DFT results

[PBE] monoclinic Al₄Ni₃ [C2/m], [001] axis strained uniaxially by -1%: volume = 14 Å³/atom
[PBE] LiMnAu2 [Fm-3m], at 2 GPa: volume = 16 Å³/atom
[GFN1-xTB (tight binding)] monoclinic ordered In₀.₂₅Ga₀.₇₅N [Pm], [010] axis strained uniaxially by +2%: volume = 14 Å³/atom
[LDA] PbTiO3 [Amm2]: volume = 12 Å³/atom; vs measured: PbTiO3 (P4mm): volume 12.68 Å³/atom (298 K, diffraction)
[PET-OMAD-S (machine-learned potential)] tetragonal SeTe₂Zn₃ [I4/mmm]: volume = 21 Å³/atom
[PBEsol] Sb2S [Cmce], at 6 GPa: volume = 22 Å³/atom
[SevenNet-l3i5 (machine-learned potential)] orthorhombic ordered Ge₀.₂₅Si₀.₇₅O₂ [Pmm2]: volume = 8 Å³/atom
[LAK] ε-H₂Ti: volume = 7 Å³/atom; vs measured: volume 7.25 Å³/atom (diffraction)
[PET-OMat-S+D3(BJ) (machine-learned potential)] cubic O₆PbSrTiZr [F4̄3m], ε_biax = +3.6% in the (001) plane: volume = 14 Å³/atom
[PBE] monoclinic AsO₁₀PSb₂ [C2], [001] axis strained uniaxially by -1.5%: volume = 13 Å³/atom
[Stillinger-Weber (force field)] trigonal ordered Cd₀.₅Zn₀.₅Se [P3m1], [0001] axis strained uniaxially by +1.5%: volume = 25 Å³/atom
[rev-vdW-DF2] trigonal CNbSiSn [P3m1]: volume = 17 Å³/atom